Simulation summary

[SG4] Sn6STe5 in #164, under an applied pressure of 4 GPa (remark: without LO-TO splitting): ω_max(Γ) = 202 cm-1
[SevenNet-l3i5 (machine-learned potential)] BaMoAsO6 in #149 (remark: without LO-TO splitting): ω_max(Γ) = 716 cm-1
[r2SCAN meta-GGA] Ti4MoWAl6 in #12 (remark: without LO-TO splitting): ω_max(Γ) = 365 cm-1
[SG4] GeSi3 in #164 (remark: without LO-TO splitting): ω_max(Γ) = 496 cm-1; vs experiment: Si0.75Ge0.25 (diamond-type random alloy, Fd-3m): highest zone-centre phonon 502 cm⁻¹ (film, 300 K, Raman scattering)
[r²SCAN+D3(BJ)-ATM] La2YScO6 in #187 (remark: without LO-TO splitting): ω_max(Γ) = 651 cm-1
[HSE06 hybrid DFT] MnAu5 in #189 (remark: without LO-TO splitting): ω_max(Γ) = 162 cm-1
[r2SCAN meta-GGA] HfSc2Au in #123 (remark: without LO-TO splitting): ω_max(Γ) = 193 cm-1
[r2SCAN meta-GGA] matlockite-type BaFI (remark: without LO-TO splitting): ω_max(Γ) = 248 cm-1
[DFT (PBEsol)] PtNi4 in I4/m, -4.5% uniaxial strain along [110] (remark: without LO-TO splitting): ω_max(Γ) = 286 cm-1
[DFT (PBEsol)] Hg2SeTe in #156 (remark: without LO-TO splitting): ω_max(Γ) = 168 cm-1
[DFT (PBEsol)] Nb4GaSi in #97 (remark: without LO-TO splitting): ω_max(Γ) = 387 cm-1
[SevenNet-l3i5 (machine-learned potential)] Fe3CoMn2 in #123, under an applied pressure of 5 GPa (remark: without LO-TO splitting): ω_max(Γ) = 421 cm-1
[DFT (PBEsol)] LiSrP in #187, -1.2% isotropic strain within the (11-20) plane (remark: without LO-TO splitting): ω_max(Γ) = 448 cm-1
[HSE06 hybrid DFT] V5Ir in #65 (remark: without LO-TO splitting): ω_max(Γ) = 332 cm-1
[optPBE-vdW] CdZn3Se3Te in #156, +1.5% uniaxial strain parallel to [11-20] (remark: without LO-TO splitting): ω_max(Γ) = 211 cm-1
[GFN1-xTB (tight binding)] Ag2PbCl4 in #12 (remark: without LO-TO splitting): ω_max(Γ) = 266 cm-1
[PET-MAD-S 1.6 (machine-learned potential)] γ-TiAl (remark: without LO-TO splitting): ω_max(Γ) = 335 cm-1
[DFT (PBEsol)] LaAuGa6 in #123, +1% isotropic strain within the (100) plane (remark: without LO-TO splitting): ω_max(Γ) = 251 cm-1
[DFT (PBEsol)] SrCaS2 in #166 (remark: without LO-TO splitting): ω_max(Γ) = 254 cm-1
[SG4] Ga2Al3N5 in #160 (remark: without LO-TO splitting): ω_max(Γ) = 814 cm-1
[LC-ωPBE] Al2Sc3N5 in #12 (remark: without LO-TO splitting): ω_max(Γ) = 788 cm-1
[PET-OMAD-S (machine-learned potential)] ZrHgS2 in R-3m (remark: without LO-TO splitting): ω_max(Γ) = 339 cm-1
[DFT (PBEsol)] Hg2Zn3SeTe4 in R3m (remark: without LO-TO splitting): ω_max(Γ) = 190 cm-1
[PET-MAD-S 1.6 (machine-learned potential)] CaScSeS in #160 (remark: without LO-TO splitting): ω_max(Γ) = 286 cm-1
[CHGNet 0.3.0 (machine-learned potential)] AlBNP in Pmm2, -2% biaxial strain in the (010) plane (remark: doubtful: it relaxed to a cell whose proportions differ from the given one's by over 8%; without LO-TO splitting): ω_max(Γ) = 648 cm-1
[PET-OMat-S (machine-learned potential)] HfPdZn2 in #216 (remark: without LO-TO splitting): ω_max(Γ) = 173 cm-1
[SevenNet-l3i5 (machine-learned potential)] MgHfPtZn in #216, under an applied pressure of 5 GPa (remark: without LO-TO splitting): ω_max(Γ) = 294 cm-1
[MACE-MPA-0 (machine-learned potential)] GaAl3N2P2 in P3m1 (remark: without LO-TO splitting): ω_max(Γ) = 651 cm-1
[HSE06 hybrid DFT] Ti6O in #162, +1.2% uniaxial strain parallel to [0001] (remark: without LO-TO splitting): ω_max(Γ) = 503 cm-1
[DFT (PBEsol)] Ga2Al2PAs3 in #42, under biaxial strain of +1.5% in the (001) plane, other dimensions fixed (remark: without LO-TO splitting): ω_max(Γ) = 395 cm-1
[DFT (PBEsol)] Ba2Sr3Pd in #71, -1.6% isotropic strain within the (001) plane (remark: without LO-TO splitting): ω_max(Γ) = 152 cm-1
[DFT (PBEsol)] Ti2CuNi3Al2 in #115 (remark: without LO-TO splitting): ω_max(Γ) = 344 cm-1